First-principles data

PBE0 gives Gd₂O₃ [P3̄m1] (keeping the La₂O₃ lattice) a maximum site-projected spin moment of 6.854 μ_B. AM05 gives Cu₂Ag₂PF [P4mm] (under 5 GPa) an electronic density of states near the Fermi level (within about 0.2 eV) of 0.211 states/eV per atom. rev-vdW-DF2 gives ordered Sn₀.₂₅Ge₀.₇₅Se [Pm] (sheared by +2.25% between the [010] and [001] axes) a directionally averaged hole effective mass (harmonic mean) of 0.405 m_e, a strain-induced change in total energy of 0.378 meV per atom and a shear stress of 0.231 GPa. LDA gives simple cubic Bi [Pm-3m] an electronic density of states near the Fermi level (within about 0.2 eV) of 0.538 states/eV per atom. mBJ gives Y₂Mg₃P₄ [P4̄3m] (keeping the Mg₃Y₂As₄ lattice) an electron band mass of 0.55 m_e. PET-OMAD-S (machine-learned potential) gives ordered In₀.₂₅Ga₀.₆₂₅Al₀.₁₂₅P [P3m1] (uniaxial strain ∥ [11̄00]: +3%) a strain-induced change in total energy of 6.098 meV per atom and a uniaxial stress (tension positive) of 3.068 GPa. revPBE+D3(BJ) predicts that ordered Cd₀.₆Zn₀.₄S₀.₈Se₀.₂ [R3m] has a K_0 of 62 GPa. Stillinger-Weber (force field) predicts that ordered Hg₀.₅Zn₀.₅Te [P4̄m2] has an average volume per atom of 30.9 Å³ per atom. SCAN predicts that 3C-SiC (+3% (001) biaxial strain) has a lowest ω_opt(Γ) (< 0 if imaginary) of 749.1 cm^-1. PET-OMAD-S (machine-learned potential) gives Cu7Zn [P2/m] an arithmetic mean of the Voigt and Reuss shear moduli of 50.53 GPa and an E_Hill of 135.8 GPa. PBE gives AuNi₂Ti [Fm3̄m] a calculated E_gap of 0.00 eV. SevenNet-0 (machine-learned potential) predicts that ZrTi₂O₆ [Immm] has an average volume per atom of 10.1 Å³ per atom. r2SCAN gives pyrite FeS₂ an average volume per atom of 13.1 Å³ per atom. When it is measured, the volume is 13.25 Å³/atom (diffraction). PBEsol gives TiO2 [P42/mnm] (on the lattice of SnO2) (remark: doubtful) an electron band mass of 1.08 m_e. As measured, unstrained TiO2 (anatase, I41/amd) has an electron mass of 1 m_e (single crystal). PBEsol predicts that Cu₃BeO₄ [P3m1] has a net magnetization of 0.02 Bohr magnetons per atom. PBEsol predicts that ordered Ga₀.₄Al₀.₆As₀.₈Sb₀.₂ [R3m] has a formation energy of -0.30 eV/atom.